{"formula": "GaAsO4", "sg": "C2/m", "xc": "CHGNet 0.3.0+D3(BJ) (machine-learned potential)", "remark": "doubtful: it relaxed to a cell whose proportions differ from the given one's by over 8%", "K_0 [GPa]": 151}
{"formula": "Ag5Ni3", "sg": "P2/m", "xc": "r2SCAN meta-GGA", "K_0 [GPa]": 132}
{"formula": "MnWB", "sg": "P4/mbm", "case": "same cell size and shape as MoWB", "xc": "DFT (PBEsol)", "K_0 [GPa]": 141}
{"formula": "La2S2HF", "sg": "Ama2", "xc": "DFT (PBEsol)", "K_0 [GPa]": 90}
{"formula": "B2Al4P3Sb3", "sg": "P-4m2", "xc": "PET-MAD-S 1.6+D3(BJ) (machine-learned potential)", "K_0 [GPa]": 78}
{"formula": "Li2NbVSe4", "sg": "P-6m2", "xc": "DFT (PBEsol)", "K_0 [GPa]": 72}
{"formula": "NiCo2CuSn4", "sg": "C2/m", "xc": "DFT (PBEsol)", "K_0 [GPa]": 125}
{"formula": "CsRb3Gd4Se8", "sg": "R-3m", "xc": "DFT (PBEsol)", "K_0 [GPa]": 38}
{"formula": "BaCaTe2", "sg": "P4/mmm", "xc": "vdW-DF-C09", "K_0 [GPa]": 40}
{"formula": "Sr6SnSiNF", "sg": "F-43m", "xc": "r2SCAN meta-GGA", "K_0 [GPa]": 42}
{"formula": "CaTiH4", "sg": "R-3m", "xc": "HISS", "K_0 [GPa]": 88}
{"formula": "Ti2Cr", "sg": "I4/mmm", "xc": "DFT (PBEsol)", "K_0 [GPa]": 146}
{"formula": "HfSSe", "sg": "P63mc", "xc": "r2SCAN+rVV10", "K_0 [GPa]": 37}
{"formula": "AgLi2PSe4", "sg": "I-42m", "xc": "PET-MAD-S 1.6+D3(BJ) (machine-learned potential)", "K_0 [GPa]": 38}
{"formula": "Au2NiSn", "sg": "P4/nmm", "xc": "DFT (PBEsol)", "K_0 [GPa]": 145}
{"formula": "NbAs", "sg": "I41md", "case": "same cell size and shape as NbP", "expt.": "NbAs (tetragonal, I41md): bulk modulus 179.6 GPa (powder, 300 K, high-pressure XRD)", "xc": "SevenNet-l3i5 (machine-learned potential)", "K_0 [GPa]": 284}